Simulation summary

Zn6SeS2Te3 [P31m], +1.6% biaxial strain in the (0001) plane by Stillinger-Weber (force field) -> elastic strain energy 6.539 meV/atom, mean biaxial stress (tension positive) 2.579 GPa
GaAs [P6_3/mmc] by LDA -> atomic volume 18.8 Å^3/atom [experiment: GaAs (F-43m): volume = 22.59 Å³/atom (diffraction)]
MnCoNi6 [P4/mmm] by SevenNet-0 (machine-learned potential) (remark: without LO-TO splitting) -> highest-frequency Γ mode without LO–TO splitting 284 cm^-1
post-perovskite CaIrO3, at 12 GPa by PBE -> largest O–ligand distance in the first coordination shell 2.037 Å, relative change in volume ΔV/V_0 -6.387 %